Simulation summary

When substitutional selenium on the sulfur site (SeS) in Sb2STe2 (space group #160) (on 1 of 7 sublattice sites) is calculated with LDA (remark: doubtful: it includes the strain energy of another functional's geometry), the substitutional energy is 0.07 eV.
We ran r2SCAN+rVV10 on a free-standing 2D crystal of 2H-WSSe (3L) and found that its direction-averaged hole mass mh (harmonic mean) is 1.134 mₑ.
When the (11-20) surface of Zr4C3N (space group R-3m) (8.3 Å film) is calculated with GGA-PBE, the computed band gap is 0.00 eV.
We ran PBE0 on a free-standing 2D crystal of ordered SnS1.5Se0.5 (space group #12) (2L) and found that its computed smallest valence-to-conduction band gap at the same k-point is 2.458 eV.
When a (1 0 0)-oriented rutile GeO2 surface (space group #136) (13.3 Å thick film) is calculated with HSE06@PBE, the computed smallest valence-to-conduction band gap at the same k-point is 3.749 eV. In the lab, bulk GeO2 (rutile, P42/mnm) shows a band gap of 4.68 eV (10 K, optical absorption).
We ran GGA-PBE on a (111)-oriented film of Cd (≈13-Å-thick layer) and found that its computed band gap is 0.00 eV.
When substitutional gold on the iridium site (AuIr) in TaIrCo2 (space group #123) (on 1 of 8 sublattice sites) is calculated with GGA-PBE, the density of electronic states g(E) within roughly 0.4 eV on either side of the Fermi level is 0.860 states/eV per atom.
When a neutral vanadium-site vacancy (v_V) in VNiSi (space group #216) (24 atoms/cell) is calculated with GGA-PBE, the average displacement of first-nearest-neighbor atoms away from the defect site is 0.068 Å and the largest displacement of a host atom is 0.068 Å.
When a free-standing 2D crystal of MoSeTe (space group #164) (number of layers: 1) is calculated with GGA-PBE (remark: doubtful: it includes the strain energy of another functional's geometry), the ΔHf is -0.46 eV/atom.
When a (1 0 0)-oriented ordered Si0.5Ge0.5O2 surface (space group #65) (12.3 Å thick film) is calculated with optB88-vdW (remark: doubtful: it includes the strain energy of another functional's geometry), the surface energy γ is 1.45 J/m^2.
We ran GGA-PBEsol on a (1 1 0)-oriented MoGeSi surface (space group #107) (9.2 Å thick film) and found that its density of electronic states g(E) within roughly 0.2 eV on either side of the Fermi level is 0.545 states/eV per atom.
When neutral arsenic on the indium site (AsIn) (next to 1 As and 5 Br) in a sheet of Bi2In2As3Br3 (20 atoms/cell) is calculated with LDA (remark: doubtful), the E_vac − E_CBM is 5.25 eV.
We ran PET-OMat-S (machine-learned potential) on IrCo2Al (space group #71) and found that its frequency of the lowest Γ-point optical mode (negative values denote imaginary frequencies) is 46.14 1/cm.
We ran SCAN on a neutral molybdenum-site vacancy (VMo) (next to 6 S) in MoSSe (space group #187) (24 atoms/cell) (remark: doubtful: the moment doesn't fit the electron count, so bands are partly filled on this k-mesh) and found that its M_tot per cell is 2.708 Bohr magnetons and its maximum site-projected spin moment is 0.243 Bohr magnetons.
We ran GGA-PBEsol on EuGaAl2As (space group #156) and found that its bulk modulus K is 59 GPa.
When a neutral cobalt-site vacancy (VCo) in Co2NiAl3 (space group #164) (36-atom cell, chemical potentials of the pure elements) is calculated with GGA-PBE, the formation energy E_f is 0.84 eV.
We ran HSE06@PBE on a free-standing 2D crystal of ordered W0.5Mo0.5S2 (space group #51) (2L) and found that its E_vac − E_CBM is 3.78 eV.
When a (10-11)-oriented trigonal Te surface (19.2 Å thick film) is calculated with GGA-PBEsol, the mean NN distance is 2.893 Å, the distance between the top and bottom atomic planes of the slab is 15.98 Å and the closest atom–atom distance is 2.817 Å.
When a neutral oxygen-site vacancy (VO) (site 6 of 6) in Ba2SrTi3O9 (space group #99) (30-atom cell, chemical potentials of the pure elements) is calculated with LAK (remark: doubtful: it includes the strain energy of another functional's geometry), the formation energy E_f is 6.09 eV.
We ran PET-OMat-S (machine-learned potential) on substitutional indium on the silicon site (InSi) (4-fold site) in CoNiSi4 (space group #166) (on 1 of 16 sublattice sites) and found that its substitutional energy is 1.36 eV.
We ran r²SCAN on a (11-20)-oriented Sn2GeSeTe2 surface (space group #156) (4.3 Å thick film) and found that its mean NN distance is 2.763 Å, its distance between the top and bottom atomic planes of the slab is 2.035 Å and its closest atom–atom distance is 2.573 Å.
When tetragonal SrSi2 is calculated with GGA-PBEsol, the lattice parameter along the a axis is 4.397 Å, the unit-cell edge length c is 13.75 Å, the mass density is 3.592 g/cm^3, the mean NN distance is 2.604 Å and the closest atom–atom distance is 2.323 Å. Measurements on it find a = 4.429, c = 13.842 Å (diffraction) and a density of 3.51 g/cm³ (α-ThSi2 type, high-pressure high-temperature synthesised form, X-ray diffraction).
When substitutional bromine on the selenium site (BrSe) in Mg2HgS2Se (space group #156) (on 1 of 4 sublattice sites) is calculated with SevenNet-0 (machine-learned potential), the substitutional energy is -0.64 eV.
We ran LDA on substitutional arsenic on the germanium site (AsGe) in ordered Ge0.125Si0.875 (space group #6) (on 1 of 4 sublattice sites) (remark: doubtful: it includes the strain energy of another functional's geometry) and found that its substitutional energy is 0.45 eV.